First-principles data

Crystal	Symmetry	Case	Theory	Remark	Incompressibility [GPa]	observed
hexagonal BaGeSi3O9	P-6c2	-	rigid-ion Morse (force field)	-	119	-
tetragonal Ba3Si2	P43212	-	PBEsol	-	34	-
rhombohedral AlAg	R-3m	-	PBE	-	88	-
cubic LiAg2Ga	Fm-3m	in the LiAg2Al lattice	PET-MAD-S 1.6 (machine-learned potential)	-	76	-
TiTaMoCo9	P4mm	-	SevenNet-0 (machine-learned potential)	-	207	-
CdHgTe2	R3m	-	PET-OMat-S (machine-learned potential)	-	33	-
MgSnTe2	P4/mmm	-	PBEsol	-	50	-
orthorhombic VTaSi4	Amm2	-	PET-OMAD-S (machine-learned potential)	-	162	-
hexagonal Ti4InAlN2	P-6m2	-	MACE-MPA-0 (machine-learned potential)	-	148	-
rhombohedral LiAu3O2	R-3m	-	SevenNet-l3i5 (machine-learned potential)	-	63	-
rhombohedral SnPb3Si	R3m	-	PET-MAD-S 1.6 (machine-learned potential)	-	39	-
zinc blende AlAs	-	-	GFN1-xTB (tight binding)	-	66	bulk modulus 74 GPa (X-ray diffraction in a diamond anvil cell)
KTlBr2	P-3m1	-	PBE	-	15	-
tetragonal InGa3As4	P-4m2	-	GFN1-xTB (tight binding)	-	60	-
Ge-II	-	-	SevenNet-l3i5 (machine-learned potential)	-	61	Ge (4-coordinated, Fd-3m): bulk modulus 75 GPa
tetragonal Sr2TiHfO6	P4mm	-	LDA	-	173	-
FeSi-type RuSi	-	-	PBEsol	-	231	-
rhombohedral Mg4CdTe5	R3m	-	MACE-MPA-0 (machine-learned potential)	-	34	-
rhombohedral ZrTaNbVC4	R3m	-	PET-OMat-S (machine-learned potential)	-	264	-
rhombohedral Sn2Si3C5	R3m	-	MACE-MPA-0 (machine-learned potential)	-	167	-
hexagonal Ca3SSe2	P-6m2	-	PBE+D3	-	53	-
trigonal In2AlP2As	P3m1	-	PBEsol	-	68	-
orthorhombic Al2PAs	Pmn21	-	LDA	-	82	-
ZnSnO3	R-3	on the lattice of ZnGeO3	PET-MAD-S 1.6 (machine-learned potential)	-	318	-
monoclinic InGaAlN3	Cc	-	SevenNet-0+D3(BJ) (machine-learned potential)	-	176	-
L12 Pt3Zn	Pm-3m	-	r2SCAN	-	235	-
delafossite CuAlO2	R-3m	-	PET-OMat-S (machine-learned potential)	-	166	bulk modulus 200 GPa (high-pressure X-ray diffraction)
monoclinic Sr2RuNbO6	C2/m	-	MACE-MPA-0 (machine-learned potential)	-	153	-
rhombohedral KYS2	R-3m	in the KBiS2 lattice	MACE-MPA-0+D3(BJ) (machine-learned potential)	-	35	-
tetragonal EuCa	P4/mmm	-	SevenNet-0 (machine-learned potential)	not the ground state	16	-
monoclinic MoCrO6	Pm	-	PBE+D3(BJ)	-	22	-
cubic Au	Fm-3m	-	PBEsol	-	176	bulk modulus 167 GPa (fcc, ultrasonic)